Calculated properties

We ran PET-OMAD-S+D3(BJ) (machine-learned potential) on Bi2 Sb1 Se3 in #156 ((0001) in-plane biaxial strain of -1%) and found that its volume is 26.6 Å³/atom. We ran DFT-PBE on ZnTe (zinc telluride) in #186 (+1.5% strain along [11-20], no Poisson relaxation) and found that its hole mass (harmonic mean over directions) is 0.202 m_e, its energy relative to the unstrained cell is 1.320 meV/atom and its uniaxial stress, positive in tension is 0.951 GPa. As measured, unstrained ZnTe (zincblende, F-43m) has a hole mass of 0.68 m_e (300 K). When SnMoO5 (tin molybdenum oxide) in #11 is calculated with DFT (LDA) (remark: doubtful: the k-points may have missed a band edge, or a crossing of bands), the mean electron mass is 2.74 m_e. When AgCuAl2 in P2/m (+2.4% biaxial strain in the (001) plane, other dimensions held) is calculated with PET-OMAD-S (machine-learned potential), the energy relative to the unstrained cell is 11.17 meV/atom and the mean in-plane stress, positive in tension is 4.606 GPa. We ran rigid-ion Morse (force field) on ZrSiO4 in Cmmm (remark: doubtful: it relaxed to a cell whose proportions differ from the given one's by over 8%; without LO-TO splitting) and found that its top optical phonon is 978 cm-1. Measurements on ZrSiO4 (zircon, tetragonal, I41/amd) find a highest zone-centre phonon of 1008 cm⁻¹ (Raman spectroscopy). When ordered MoSe0.25S1.75 in #8 (ε_biax = +2.25% in the (001) plane, all other strains zero) is calculated with PBE+D3(BJ) (remark: doubtful), the mean electron mass is 0.67 m_e. When ordered In0.8Al0.2P in #8 is calculated with PET-OMAD-S (machine-learned potential), the shear modulus (Hill average) is 32.24 GPa and the Young's modulus (Hill average) is 83.56 GPa. We ran SevenNet-l3i5 (machine-learned potential) on MgZn3SnO6 (magnesium zinc tin oxide) in #160 (uniaxial [1-100] strain of -0.5%) and found that its volume is 12.3 Å³/atom. When ordered In0.5Al0.5As in #164 (in the GaAlAs2 lattice) is calculated with PBEsol+D3(BJ), the density of states within about 0.2 eV of the Fermi level is 0.296 states/eV per atom and the mean Fermi velocity is 6.866 10⁵ m/s. When Mo1 Se1 Te1 in #187 ((0001) in-plane biaxial strain of -4.5%) is calculated with DFT (LDA), the lowest optical phonon at the zone centre (negative if imaginary) is 29.54 cm⁻¹. When Ge3Sb4 in Fd-3m is calculated with DFT-PBE, the lowest optical phonon at the zone centre (negative if imaginary) is -43.45 cm⁻¹. We ran MACE-MPA-0 (machine-learned potential) on ScCu2GaO4 (scandium copper gallium oxide) in #162 and found that its shear modulus (Hill average) is 47.23 GPa, its Young's modulus (Hill average) is 126.6 GPa, its highest zone-centre vibration of the computed cell is 702.2 cm⁻¹, its energy relative to the P-3m1 order is 8.220 meV/atom, its Poisson's ratio (Hill average) is 0.340 and its longitudinal speed of sound in a polycrystal is 6.155 km/s. When InAu3O2 in R-3m is calculated with DFT-PBEsol (remark: doubtful), the energy of formation is -0.11 eV/atom. When TaTe2 (tantalum telluride) in #166 (uniaxial [11-20] strain of -1.5%) is calculated with DFT (LDA), the lowest optical phonon at the zone centre (negative if imaginary) is 111.6 cm⁻¹. We ran DFT-r2SCAN on BaTiO3 (barium titanium oxide) in #87 ((001) in-plane biaxial strain of +2%) and found that its lattice constant a is 12.85 Å, its lattice constant c is 3.793 Å, its density is 4.944 g/cm³, its mean distance to the nearest neighbour is 1.979 Å, its shortest distance from O to its first shell of neighbours is 1.810 Å and its longest distance from O to its first shell of neighbours is 1.967 Å. When unstrained BaTiO3 (perovskite, P4mm) is measured, the density is 6.02 g/cm³. When LiPdGa2 in Fm-3m is calculated with DFT-PBE, the lowest optical phonon at the zone centre (negative if imaginary) is 132.1 cm⁻¹. When InAs (indium arsenide) in #225 (in the InSb lattice) is calculated with DFT-PBEsol, the mean distance to the nearest neighbour is 3.019 Å and the mean distance from the As site to its 6 nearest neighbours is 3.019 Å. When wurtzite InSb in P63mc (at 0.5 GPa) is calculated with DFT-PBE (remark: without LO-TO splitting), the top optical phonon is 169 cm-1. Experimentally, InSb (zincblende, F-43m) at ambient pressure has a highest zone-centre phonon of 179.6 cm⁻¹ (300 K, polarized micro-Raman). We ran DFT-PBE on Mn3Pd2BiSb (manganese palladium bismuth antimonide) in #227 and found that its net moment is 0.00 μB/atom. When As4 La4 O1 Zn1 in #215 (ε_biax = +3% in the (001) plane, all other strains zero) is calculated with SevenNet-l3i5+D3(BJ) (machine-learned potential), the energy relative to the unstrained cell is 21.75 meV/atom and the mean in-plane stress, positive in tension is 4.300 GPa. When Li3Br2I in I4/mmm is calculated with MACE-MPA-0 (machine-learned potential), the shear modulus (Hill average) is 13.33 GPa, the Young's modulus (Hill average) is 33.10 GPa, the elastic constant C11 is 41.81 GPa, the elastic constant C12 is 6.72 GPa, the elastic constant C13 is 15.39 GPa and the elastic constant C33 is 33.98 GPa. When the Co-Pt-Cu compound Co3Pt3Cu2 in #160 is calculated with DFT-PBE, the volume is 13.3 Å³/atom. When the Fe-Co-Pt compound Fe2CoPt in #65 is calculated with DFT-PBE, the volume is 12.8 Å³/atom. We ran DFT-PBE on the La-Au-Zn compound La2AuZn in #123 ((001) in-plane biaxial strain of +0.8%) and found that its density of states within about 0.2 eV of the Fermi level is 0.951 states/eV per atom and its mean in-plane stress, positive in tension is 0.619 GPa.